Simulation summary

| Crystal | Symmetry | System | Functional | Volume [Å3/atom] | observed |
|---|---|---|---|---|---|
| KBeMnF6 | P21/m | - | PBE+U | 13.2 | - |
| AgCl6Cs2Sc | Fm-3m | - | DFT-PBE | 29.7 | - |
| copper zinc tin sulphide | I-4 | +2% (001) biaxial strain | DFT-r2SCAN | 20.1 | unstrained Cu2ZnSnS4 (I-4): volume = 20.02 Å³/atom (293 K, diffraction) |
| demicheleite-(Br) (BiSBr) | Pnma | +1.2% uniaxial strain along [010] | r2SCAN+D3(BJ) | 27.5 | unstrained BiSBr (Pnma): volume = 26.00 Å³/atom (diffraction) |
| Mn2Cu3NiO6 | C2/m | - | PBE+U | 11.6 | - |
| AlB5N6 | R3 | - | PET-OMAD-S (machine-learned potential) | 6.6 | - |
| cubic perovskite NbO3Sr | Pm-3m | -1% strain applied along the [001] axis | DFT-PBEsol | 12.9 | unstrained NbO3Sr (Pnma): volume = 13.07 Å³/atom (diffraction) |
| edgarbaileyite (Hg6O7Si2) | - | +2% (010) biaxial strain | DFT-PBEsol | 16.9 | unstrained Hg6O7Si2 (C2/m): volume = 16.74 Å³/atom (diffraction) |
| cubic dicalcium silicide | - | - | DFT-PBE | 30.8 | - |
| BiCuS3 | R3c | at 6 gigapascals | DFT-PBEsol | 18.1 | - |
| C2NbSi | Ima2 | - | DFT-PBE | 12.4 | - |
| GaO4V2 | Fd-3m | -2% (110) biaxial strain | DFT (LDA) | 9.5 | - |
| AlLiP3Ta | Ama2 | - | DFT-PBEsol | 19.3 | - |
| rock-salt CaS | Fm-3m | +1% uniaxial strain along [001] | revPBE | 24.1 | unstrained CaS (Fm-3m): volume = 23.03 Å³/atom (diffraction) |
| Ga4PAs3 | R3m | - | CHGNet 0.3.0 (machine-learned potential) | 22.8 | - |
| As4InSc2Y | I4/mmm | - | DFT-PBEsol | 21.8 | - |
| ordered MgS0.8Te0.2 | I4/m | - | SevenNet-l3i5 (machine-learned potential) | 19.5 | - |
| tetragonal hafnium dioxide | - | -1% strain applied along the [001] axis | DFT-PBE | 11.1 | unstrained HfO2 (P21/c): volume = 11.53 Å³/atom (diffraction) |
| EuSiZn | Immm | - | DFT-PBEsol | 20.5 | EuSiZn (P63/mmc): volume = 23.02 Å³/atom (diffraction) |
| ordered GaP0.5As0.5 | P3m1 | +0.8% strain applied along the [0001] axis | GFN1-xTB (tight binding) | 23.3 | - |
| AgSe | F-43m | - | PET-MAD-S 1.6 (machine-learned potential) | 25.7 | - |
| Bi2Ni3O9Sb | C2/m | - | PBE+U | 12.7 | - |
| magnesium silicon nitride | R3m | - | MACE-MPA-0 (machine-learned potential) | 11.1 | - |
| NiPdGe | P4/nmm | - | DFT-r2SCAN | 13.5 | - |
| ZnSiO3 | Ibam | - | DFT-PBEsol | 14.1 | ZnSiO3 (C2/c): volume = 11.05 Å³/atom (diffraction) |
| Al2HfNi2Zr | Amm2 | -2% (001) biaxial strain | PET-OMat-S (machine-learned potential) | 15.5 | - |
| Ga2NP | R3m | at 9 GPa | DFT-PBE | 15.0 | - |
| TaNbCN | P3m1 | at 2.5 GPa | DFT-PBEsol | 10.6 | - |
| ordered Mg0.5Zn0.5O | P3m1 | - | PW91 | 12.3 | - |
| ordered SnS1.5Se0.5 | Pm | +1% (100) biaxial strain | PBE+D3(BJ) | 23.4 | - |
| N4TiV2W | Pmm2 | - | PET-OMat-S (machine-learned potential) | 9.3 | - |
| ZrGeSi4N8 | R3m | -1% biaxial strain in the (11-20) plane | DFT-PBE | 9.6 | - |